First-principles data

With PBEsol, we obtain for BeHgS2 [Cm] (+0.75% biaxial strain in the (001) plane) a volume of 19 Å³/atom. With AK13, we obtain for Be2ZnHgS4 [P-42m] (+0.5% biaxial strain in the (001) plane) a mean high-frequency relative permittivity of 5.297, a zero-frequency electronic refractive index (directional average) of 2.302 and a linear birefringence (e-ray index minus o-ray index) of 0.054. With r2SCAN+D3(BJ)+SOC, we obtain for Rb2Ga2SeTe3 [C2] a volume of 35 Å³/atom. With rev-vdW-DF2, we obtain for hexagonal N [#194] (at p = 1 GPa) a frequency of the lowest Γ-point optical mode (negative values denote imaginary frequencies) of 60.87 cm-1. Calculations on NiAs-type MgSe with r2SCAN yield a volume of 20 Å³/atom. With r2SCAN, we obtain for trigonal In₅GaAs₃Bi₃ [#156] (remark: without LO-TO splitting) a maximum zone-center phonon frequency (no LO-TO splitting) of 235 cm-1. Calculations on rhombohedral Ba₃P₂O₈ [#166] (under +4.5% shear between [1-100] and [11-20]) with HISS yield a calculated minimum direct band gap of 7.915 eV. Calculations on tetragonal TiNbSn₂As₂ [#99] with PBEsol yield a C33 of 239.7 GPa, a C44 of 42.94 GPa, a ν (Hill average) of 0.277, a longitudinal wave velocity of the polycrystalline aggregate of 5.100 km/s, a polycrystalline shear wave velocity of 2.832 km/s and a Debye characteristic temperature from elastic data of 349.5 K. With PET-OMAD-S (machine-learned potential), we obtain for rhombohedral ZnCd₃C₄N₈ [#166] a Debye characteristic temperature from elastic data of 335.4 K. With mBEEF, we obtain for L12 PtCu₃ an enthalpy of formation of -0.2 eV atom⁻¹. In the lab, PtCu3 (Pm-3m) shows a formation enthalpy of -43.2 kJ/mol. With HISS, we obtain for BaNbP2O8 [C2/m] a volume of 15 Å³/atom. With PET-OMat-S (machine-learned potential), we obtain for YTlGeI6 [P312] an enthalpy of formation of -1.0 eV atom⁻¹. Calculations on tetragonal PtCu₂Zn₃ [#123] (in the unit cell of PtAu₂Zn₃) with HSE06 yield a density of states N(E) averaged over approximately EF ± 0.2 eV of 0.206 states/eV per atom. With LDA, we obtain for LaGaOS2 [Pca21] a directional harmonic mean hole mass ⟨1/mh*⟩⁻¹ of 0.630 m_0. Calculations on monoclinic Rb₂AuCuSe₂ [#12] (ε_[001] = +1%, uniaxial) with PBEsol (remark: without LO-TO splitting) yield a maximum zone-center phonon frequency (no LO-TO splitting) of 315 cm-1. With PBEsol, we obtain for monoclinic Si₆CGe₅ [#5] a volume of 19 Å³/atom. Calculations on Ga4AsPSb2 [I-4] with PET-OMAD-S (machine-learned potential) (remark: without LO-TO splitting) yield a maximum zone-center phonon frequency (no LO-TO splitting) of 338 cm-1. Calculations on cubic NaKTe [#216] with PET-MAD-S 1.6 (machine-learned potential) yield a longitudinal wave velocity of the polycrystalline aggregate of 3.056 km/s, a polycrystalline shear wave velocity of 1.552 km/s and a Debye characteristic temperature from elastic data of 152.8 K. Calculations on bismuthinite (Bi2S3) [Pnma] (+2.4% shear strain between [010] and [100]) with HSE06+D3 yield a calculated Eg of 2.1 eV. Measurements on unstrained Bi2S3 (Pnma) find a band gap of 1.3 eV (298 K). With PBEsol, we obtain for tetragonal Ba₂PdH₄ [#139] a volume of 17 Å³/atom. With HSE06+BSE, we obtain for Be2PN3 [Cmc21] (+1.5% uniaxial strain along [001]) a RI at 589 nm (incl. excitons) of 2.188. Calculations on tetragonal Hf₈Co₂MgAg [#139] with r2SCAN yield an enthalpy of formation of -0.1 eV atom⁻¹. Calculations on hexagonal Cu₃Sn [#194] (biaxially strained by +1% in the (0001) plane) with PBEsol yield a density of states N(E) averaged over approximately EF ± 0.2 eV of 0.287 states/eV per atom, a total energy per atom referenced to zero strain of 1.508 meV/atom and a mean in-plane stress σ∥ (positive = tensile) of 1.757 GPa. Calculations on cubic Cs₂WBr₆ [#225] with AM05 (remark: doubtful: a missing or small moment may come from starting with too little spin, or none) yield a volume of 33 Å³/atom. Experimentally, Cs2WBr6 (Fm-3m) has a volume of 34.34 Å³/atom (diffraction). Calculations on Zn7STe6 [R-3m] with r2SCAN yield a volume of 22 Å³/atom. Calculations on Sr3InO [Pm-3m] with PBEsol yield a bulk modulus B0 of 42 GPa. With HSEsol, we obtain for Ru5Ni [P-6m2] a density of states N(E) averaged over approximately EF ± 0.2 eV of 0.658 states/eV per atom. With r2SCAN, we obtain for cubic MnRh [#221] ((110) plane strained biaxially by +2.4%, remaining dimensions unchanged) a frequency of the lowest Γ-point optical mode (negative values denote imaginary frequencies) of 203.8 cm-1. With LDA, we obtain for monoclinic FeCo₃Pt₂ [#10] a magnetic moment of 1.4 μB per atom. Calculations on orthorhombic Sn₂Ge₄SiC [#42] (ε_[001] = +2.4%, uniaxial) with HSE03 yield a frequency of the lowest Γ-point optical mode (negative values denote imaginary frequencies) of 83.36 cm-1. With PBEsol, we obtain for rhombohedral CdGaSbSe [#160] a bulk modulus B0 of 52 GPa. Calculations on trigonal MnTe₂ [#164] (in the unit cell of VTe₂) with HSE06 yield a magnetic moment of 1.0 μB per atom.